* Al6Ga2Co (space group #189): HSE03+SOC theoretical band gap 0.00 eV
* CdMgCa4P2As2 (space group #8): r2SCAN theoretical band gap 1.65 eV
* SrO2 (space group #62): HSE06 theoretical band gap 4.47 eV
* Ir3ZrB (space group #221), lattice parameters set to SmIr3B values: HSE06 theoretical band gap 0.00 eV
* Pd3Pt3NiSn (space group Amm2): MS-PBEl theoretical band gap 0.00 eV
* IrPO2F6 (space group #65): HSE06+D3 theoretical band gap 2.14 eV
* AuScSr2O6 (space group #225): QSGW theoretical band gap 4.28 eV
* TaPt6Pb (space group P4/mmm): optB88-vdW theoretical band gap 0.00 eV
* zircon-type ScVO4 (space group I41/amd), -3.6% uniaxial strain along [001], other dimensions held: HSE06 theoretical band gap 4.39 eV [experiment: unstrained ScVO4 (I41/amd): optical gap 3.49 eV (77 K, lowest band of the luminescence excitation spectrum)]
* RuZrSi (space group #62), under uniaxial strain of +2.4% in the [001] direction, other dimensions fixed: r2SCAN theoretical band gap 0.00 eV [experiment: unstrained RuZrSi (Fe2P type, P-62m): band gap 0 eV (a metal, no gap)]
* Zr2I4BrCl (space group #6): HSE06+D3(BJ) theoretical band gap 0.83 eV
* Hf3SnO8 (space group R-3m): AM05 theoretical band gap 2.72 eV
* Co4TaSi5 (space group #123): HSE06 theoretical band gap 0.00 eV
* AgCaTe2 (space group #123), lattice parameters set to CaAgSe2 values: HSE06 theoretical band gap 0.00 eV
* HfAgScSe4 (space group #74): vdW-DF-cx theoretical band gap 0.38 eV
* Ru3TiBa4O12 (space group #166), P = 7.5 GPa: PBEsol+DMFT theoretical band gap 0.00 eV
* KLuTe2 (space group R-3m): PBEsol theoretical band gap 1.15 eV
* chalcopyrite CdGeAs2 (space group #122), P = 2 GPa: r2SCAN theoretical band gap 0.24 eV [experiment: CdGeAs2 (I-42d) at ambient pressure: band gap 0.53 eV]
* PbAu2Ag (space group #36), lattice parameters set to AgAu2Sn values: HSE06 theoretical band gap 0.00 eV
* Nb3S4Se2 (space group #156), lattice parameters set to Re3S4Se2 values: HSE06+D3(BJ) theoretical band gap 0.00 eV
* MoLi2S4 (space group #121): DD-RSH-CAM theoretical band gap 2.81 eV
* CdSnSe2 (space group #156): PBEsol0 theoretical band gap 1.19 eV
* CoOF (space group P41212), spins parallel: HSE06 (remark: doubtful) theoretical band gap 0.71 eV
* Ni4Pt (space group #139), ferromagnetic: HSE06 (remark: doubtful: the cell isn't fully relaxed) theoretical band gap 0.00 eV